compound  space group  system  functional  remark  result  measured
Cd3SeTe2  P3m1  uniaxial strain ∥ [0001]: +1%  HSE06@PBE  -  calculated direct band gap 0.878 eV  -
CsVBr3  P63/mmc  (10-10) in-plane biaxial strain of +4.5%  HSE06+D3(BJ)  not the ground state  calculated band gap Eg 3.5 eV  -
GaScBAs3  P63mc  on the lattice of GaAlBAs3  PBE+D3(BJ)  -  near-Fermi-level density of states (DOS, window half-width ≈ 0.4 eV) 0.480 states/eV per atom  -
SiC3  P-4m2  (001) biaxial strain, ε∥ = +4.5%, ε⊥ = 0  Tersoff (force field)  -  E_strain 214.7 meV atom⁻¹; direction-averaged in-plane stress σip (positive for tension) 51.33 GPa  -
Ge2In2STe4  Cm  -  LDA  -  average volume per atom 27 Å^3/atom  -
antifluorite Li2Te  Fm-3m  at 1 GPa  HSE06@PBE  -  calculated direct band gap 4.090 eV  -
MgPbS2  R3m  -  PBE  -  heat of formation -0.9 eV atom⁻¹  -
MgSnN2  P3m1  -  LDA  doubtful  Voigt–Reuss–Hill shear modulus 65.55 GPa; modulus of elasticity (Hill average) 167.7 GPa; elastic constant C11 231.9 GPa; elastic constant C12 94.83 GPa; elastic constant C13 66.90 GPa; elastic constant C33 220.9 GPa  -
PbS  Cmcm  -  rev-vdW-DF2  -  calculated direct band gap 1.068 eV  PbS (rocksalt, Fm-3m): smallest direct gap = 0.41 eV (300 K, direct)
ordered CdS0.5Se0.25Te0.25  R3m  (0001) in-plane biaxial strain of -2%  PET-OMat-S (machine-learned potential)  -  E_strain 5.968 meV atom⁻¹; direction-averaged in-plane stress σip (positive for tension) -1.623 GPa  -
ordered AlSe0.5S0.5  P-6m2  -  LDA  -  energy relative to the P-3m1 ordering 0.117 meV atom⁻¹  -
L12 Pd3Pt  Pm-3m  -  PBE  -  near-Fermi-level density of states (DOS, window half-width ≈ 0.2 eV) 1.993 states/eV per atom; average Fermi velocity 2.636 10⁵ m/s; Voigt–Reuss–Hill shear modulus 51.69 GPa; modulus of elasticity (Hill average) 142.1 GPa; elastic constant C11 231.8 GPa; elastic constant C12 168.3 GPa  -
GaSb  F-43m  fixed InSb cell  PBEsol+D3(BJ)  -  Voigt–Reuss–Hill shear modulus 24.27 GPa; modulus of elasticity (Hill average) 51.89 GPa; elastic constant C11 46.07 GPa; elastic constant C12 7.05 GPa; elastic constant C44 28.09 GPa; VRH Poisson's ratio 0.069  unstrained GaSb (sphalerite, F-43m): Young's modulus = 76 GPa, Poisson's ratio = 0.3; unstrained GaSb (zincblende, F-43m): shear modulus = 35.4 GPa (isotropic polycrystal average)
ordered Sn0.125Si0.875  Pm  -  PBE  -  minimum first-shell distance around Si 2.325 angstrom; longest Si bond length in the first coordination shell 2.593 angstrom  -
3C-AlN  -  (001) in-plane biaxial strain of +1.6%  PBEsol  -  crystal density 3.203 g/cm³; average nearest-neighbor distance 1.904 angstrom; minimum first-shell distance around N 1.904 angstrom; longest N bond length in the first coordination shell 1.904 angstrom; out-of-plane strain ε⊥ for the (001) orientation -1.844 %  unstrained AlN (wurtzite, P63mc): density = 3230 kg/m³ (300 K)
tetrataenite (NiFe)  -  (001) in-plane biaxial strain of -2.4%  PBEsol  -  net magnetic moment μ 1.5 Bohr magnetons per atom  unstrained Fe0.5Ni0.5 (alloy, Fm-3m): saturation moment per atom = 1.69 μB (experimental value quoted from Swartzendruber et al.)
SnSb2Se2Te2  -  sheet, +1.6% uniaxial strain along a shortest lattice vector  PBE  doubtful: the gap is so narrow that the bands may be crossed or inverted  calculated band gap Eg 0.1 eV  -
RuPdNi2Ge4  Pm  (001) biaxial strain, ε∥ = -2.25%, ε⊥ = 0  LDA  -  near-Fermi-level density of states (DOS, window half-width ≈ 0.2 eV) 0.285 states/eV per atom  -
NaTaO3  R3c  -  PBEsol  -  average volume per atom 12 Å^3/atom  NaTaO3 (Pnma): volume = 12.54 Å³/atom (diffraction)
TiFe  Pm-3m  (001) biaxial strain, ε∥ = +3.6%, ε⊥ = 0  r2SCAN  -  calculated band gap Eg 0.0 eV  unstrained TiFe (CsCl type, Pm-3m): band gap = 0 eV (a metal, no gap)
HfSeTe  P3m1  uniaxial [1-100] strain of +3%, laterally clamped  PBE  -  near-Fermi-level density of states (DOS, window half-width ≈ 0.2 eV) 0.153 states/eV per atom; average Fermi velocity 3.613 10⁵ m/s  -
cubic RbNbO3  -  -  PBE  doubtful  harmonic average of the effective mass of holes over crystal directions 1.487 m0  -
BaZrIn3Sn3  P4mm  -  PBE  -  near-Fermi-level density of states (DOS, window half-width ≈ 0.2 eV) 0.608 states/eV per atom  -
ordered Ge0.875Si0.125  P3m1  -  LDA  -  average volume per atom 22 Å^3/atom  -